Task: estimate the r2SCAN result for ordered Zn0.2Hg0.8S0.2Te0.8 (Imm2).
Answer: formation enthalpy -0.27 eV per atom

Q: What does rev-vdW-DF2 give for HfTe2 (P63mc) (at 6 GPa)?
A: The density of electronic states g(E) within roughly 0.2 eV on either side of the Fermi level is 0.279 states/eV per atom.

Q: What does r2SCAN give for LuWO4 (P2/c) (P = 5 GPa)?
A: The maximum first-shell O–neighbour separation r_max is 2.408 Å and the relative volume variation is -2.923 %.

Q: What does HSE06 give for BaLaZr2O5 (P4/mmm) (remark: doubtful: it includes the strain energy of another functional's geometry)?
A: The formation enthalpy is -3.09 eV per atom.

Task: estimate the PBEsol result for BeZnCd2Se4 (P-42m).
Answer: formation enthalpy -0.61 eV per atom

Task: estimate the HSE06 result for Ti3FeRh2 (P4/mmm).
Answer: volume per atom 14.0 Å³ per atom

Task: estimate the HLE16 result for RbLuRuH6 (F-43m) (remark: doubtful).
Answer: direction-averaged hole mass mh (harmonic mean) 6.834 m₀

Task: estimate the optPBE-vdW result for Hf2TaCu (P4/mmm) (remark: without LO-TO splitting).
Answer: highest-frequency Γ mode without LO–TO splitting 169 1/cm

Task: estimate the BLYP+SOC result for ScHfIrAg (F-43m).
Answer: density of electronic states g(E) within roughly 0.2 eV on either side of the Fermi level 0.810 states/eV per atom and ⟨vF⟩ 3.314 10⁵ m/s

Task: estimate the HISS+SOC result for Cs2SrF4 (I4/mmm) (-0.5% equibiaxial strain in (001)).
Answer: min. optical phonon freq. at Γ (imag. as negative) 24.50 1/cm

Task: estimate the LDA result for ordered Mg0.5Zn0.5S0.5Se0.5 (R3m) (-1.5% equibiaxial strain in (10-10)).
Answer: E(ε) − E(0) 3.276 meV atom⁻¹ and average of the two in-plane principal stresses (tension taken as positive) -1.593 GPa

Task: estimate the r2SCAN result for B3As2Sb (I-4m2) (applied [001]–[110] shear of +6.75%).
Answer: min. optical phonon freq. at Γ (imag. as negative) 138.5 1/cm, mean κ_lat (T = 300 K) 264.4 W/(m K), lattice contribution to the thermal conductivity normal to the c axis at room temperature 313.2 W/(m K) and κl,avg (300 K, no isotope scattering) 319.1 W/(m K)

Task: estimate the r2SCAN result for MoTeS4 (P2/m) (+1% equibiaxial strain in (100)).
Answer: calculated band gap 0.00 eV

Task: estimate the r2SCAN result for Sc2AlN3 (I4/mmm) (uniaxially strained by +0.75% along [001]).
Answer: E(ε) − E(0) 0.561 meV atom⁻¹ and stress along the uniaxial loading direction (positive for tension) 2.439 GPa

Task: estimate the PET-OMAD-S (machine-learned potential) result for 2H-InAs (-4.5% biaxial strain in (0001), no Poisson relaxation).
Answer: E(ε) − E(0) 51.23 meV atom⁻¹ and average of the two in-plane principal stresses (tension taken as positive) -7.164 GPa

Task: estimate the r2SCAN+rVV10 result for BaCuO2 (Cmmm).
Answer: volume per atom 14.9 Å³ per atom

Task: estimate the PBEsol result for ordered In0.25Ga0.25Al0.5N (Cm).
Answer: formation enthalpy -0.83 eV per atom

Experimentally, YbMn2Sb2 (P-3m1) has an ordered moment of 3.6 μB (trigonal CaAl2Si2-type, for Mn, neutron diffraction).
Task: estimate the r2SCAN+SOC result for YbMn2Sb2 (P-3m1) (remark: 4f moments left out).
Answer: density of electronic states g(E) within roughly 0.2 eV on either side of the Fermi level 0.117 states/eV per atom, largest local magnetic moment (spin contribution) 4.050 Bohr magnetons and maximum absolute m_orb over all atomic sites 0.010 Bohr magnetons

When Cs2ZrCl6 (Fm-3m) is measured, the volume is 31.31 Å³/atom (diffraction).
Q: What does PET-OMAD-S (machine-learned potential) give for Cs2ZrCl6 (P-3m1)?
A: The volume per atom is 30.1 Å³ per atom.

Task: estimate the PBEsol result for TiNbZn2 (P4/mmm) (remark: without LO-TO splitting).
Answer: highest-frequency Γ mode without LO–TO splitting 291 1/cm

Task: estimate the r2SCAN result for GaAl2BP4 (Pmm2).
Answer: formation enthalpy -0.47 eV per atom

Q: What does PET-MAD-S 1.6 (machine-learned potential) give for La2Bi (I4/mmm)?
A: The formation enthalpy is -0.93 eV per atom.

Task: estimate the PET-OMat-S (machine-learned potential) result for TiV (P21/m).
Answer: min. optical phonon freq. at Γ (imag. as negative) 117.8 1/cm

Q: What does r2SCAN give for NaZn2GaO4 (I-42m) (+1% equibiaxial strain in (110))?
A: The volume per atom is 12.3 Å³ per atom.